Calculated properties

Calculations on Ti$_{8}$C$_{5}$ (R-3m) (+1% biaxial strain parallel to (11-20), zero out-of-plane strain) with PET-OMat-S (machine-learned potential) yield a strain energy of 3.131 meV atom⁻¹ and an average of the two in-plane principal stresses (tension taken as positive) of 3.958 GPa.

Calculations on Ga$_{5}$P$_{2}$As$_{2}$Sb (I-4m2) (+1.2% (001) biaxial strain) with PBEsol yield a CBM effective mass of 0.04 m_e.

As measured, SiO2 (P42/mnm) has a bulk modulus of 316 GPa (stishovite (rutile structure), 298 K, adiabatic). With rigid-ion Morse (force field), we obtain for stishovite (SiO2) (P42/mnm) a bulk modulus of 297 GPa.

With LDA, we obtain for In$_{2}$SbBi (P4mm) (+2.4% biaxial strain parallel to (110), zero out-of-plane strain) (remark: doubtful) a DOS within ~0.2 eV of E$_{F}$ of 0.292 states/eV per atom and a strain energy of 8.722 meV atom⁻¹.

With PBE, we obtain for Ga$_{3}$ScO$_{6}$ (Cm) (at the lattice parameters of Ga$_{3}$AlO$_{6}$) a computed direct band gap of 3.178 eV.

Calculations on Mo$_{2}$SSe$_{3}$ (P3m1) ([1-100]–[11-20] shear strain: +3%) with LDA (remark: doubtful) yield a CBM effective mass of 0.54 m_e.

Calculations on ZrTiSi2 (P21/m) (+0.5% biaxial strain in the (100) plane) with PBE yield an average volume per atom of 17 Å³ per atom.

With PBEsol, we obtain for Zn2HfSnO6 (R3) (+2.4% biaxial strain in the (11-20) plane) a hole eff. mass (directional harmonic avg.) of 3.533 m_e, a strain energy of 10.89 meV atom⁻¹ and an average of the two in-plane principal stresses (tension taken as positive) of 6.366 GPa.

When BiFeO3 (R3c) is measured, the density is 8.37 g/cm³. Calculations on BiFeO3 (R3m) with PBEsol yield a lattice parameter a of 5.439 Å, a lattice parameter c of 6.898 Å, a mass density of 8.819 g/cm3 and a mean nearest-neighbour distance of 1.989 Å.

Calculations on Ti$_{3}$PtAl$_{4}$ (Pm) with MS2 (remark: doubtful: it includes the strain energy of another functional's geometry) yield a formation energy from the elements of -0.5 eV/atom.

With PBE, we obtain for Cd$_{4}$SeTe$_{3}$ (P3m1) (+1% (0001) biaxial strain) a lowest zone-centre optic mode frequency (negative when imaginary) of 19.70 cm-1.

Calculations on Al2PAs (R3m) with PBEsol yield an average volume per atom of 22 Å³ per atom.

With SevenNet-0 (machine-learned potential), we obtain for MgZr2O5 (Cmcm) a polycrystalline shear modulus in the Voigt-Reuss-Hill approximation of 54.77 GPa, a modulus of elasticity (Hill average) of 145.0 GPa, an isotropic Poisson ratio (VRH) of 0.324, a polycrystalline longitudinal sound velocity of 7.013 km s⁻¹, a speed of sound (shear waves, polycrystal) of 3.581 km s⁻¹ and an elastic-constant Debye temperature T$_{D}$ of 496.4 K.

Calculations on GeZrO$_{4}$ (Pmn2$_{1}$) with HSE06@PBE yield a computed direct band gap of 3.813 eV.

Calculations on Mn4CrSbO8 (C2) with PBE+U yield a magnetic moment per atom of 0.0 μ_B/atom.

With vdW-DF2, we obtain for PtPdNi$_{2}$Si$_{4}$ (Pm) a formation energy from the elements of -0.3 eV/atom.

With PBEsol, we obtain for Sr$_{2}$H$_{2}$ClBr (P4mm) ([110]–[001] shear strain: +2.25%) a strain energy of 0.724 meV atom⁻¹ and a tangential stress of 0.586 GPa.

In experiments on WO3 (P6/mmm), the volume is 14.99 Å³/atom (diffraction). Calculations on h-WO$_{3}$ (P6/mmm) with PET-OMAD-S (machine-learned potential) yield an average volume per atom of 15 Å³ per atom.

Calculations on YSc$_{2}$InN$_{4}$ (R3m) with PW91 yield a CBM effective mass of 0.42 m_e.

With r2SCAN, we obtain for Nb$_{2}$Ti$_{3}$N$_{5}$ (I4/mmm) an average volume per atom of 10 Å³ per atom.

Calculations on Ta$_{2}$O$_{5}$ (Cmmm) (+1.5% axial strain in the [100] direction) with PET-OMAD-S (machine-learned potential) yield a strain energy of 2.245 meV atom⁻¹ and a σ$_{uniaxial}$ (tensile > 0) of 3.508 GPa.

Calculations on HfPtSe4 (C2/m) (+2% biaxial strain in the (100) plane, other dimensions held) with r²SCAN+rVV10 yield a mean nearest-neighbour distance of 2.578 Å, a shortest Se–neighbor distance in the first coordination shell of 2.555 Å and a longest center-to-vertex distance in the Se coordination polyhedron of 2.686 Å.

Experiment gives unstrained InGaO3 (β-Ga2O3 type, C2/m) a band gap of 3.3 eV (approximate). With HSE06@PBE, we obtain for InGaO3 (R3c) (+3% biaxial strain in the (11-20) plane, other dimensions held) a computed band gap of 2.5 eV.

With r²SCAN+rVV10, we obtain for AlBP$_{2}$ (Amm2) (remark: doubtful: it relaxed to a cell whose proportions differ from the given one's by over 8%) an average volume per atom of 20 Å³ per atom.

Calculations on Cs2PbSnBr6 (Fm-3m) (+1.6% uniaxial strain along [001]) with HSE06@PBE yield a computed direct band gap of 1.476 eV.

Experiment gives TiRh (phase not stated) a density of 8.31 g/cm³. With PBEsol, we obtain for TiRh (P-6m2) a lattice parameter a of 2.866 Å, a lattice parameter c of 4.132 Å, a mass density of 8.518 g/cm3, a mean nearest-neighbour distance of 2.647 Å and a d$_{min}$(Rh–any atom) of 2.647 Å.

Calculations on NbZrTaO$_{6}$ (P3m1) with PBE yield an average volume per atom of 11 Å³ per atom.

Measurements on TiO2 (I41/amd) find a smallest direct gap of 3.5 eV (anatase). Calculations on anatase TiO$_{2}$ (I4$_{1}$/amd) with optB86b-vdW yield a computed direct band gap of 2.401 eV.

Calculations on BaCaZr$_{2}$O$_{6}$ (P4/mmm) with PBEsol yield a formation energy from the elements of -3.3 eV/atom.

Calculations on VHfTaSe$_{6}$ (P3m1) with PBE+D3(BJ) yield a computed band gap of 0.0 eV.

With PBE, we obtain for Sc$_{3}$In$_{2}$N$_{5}$ (R-3m) (at 2 gigapascals) a CBM effective mass of 0.61 m_e.

Calculations on Mo3CrN4 (P-3m1) (P3m1 order with 12% unlike pairs) with PET-OMat-S (machine-learned potential) yield an energy relative to the P-3m1 ordering of 0.004 meV atom⁻¹.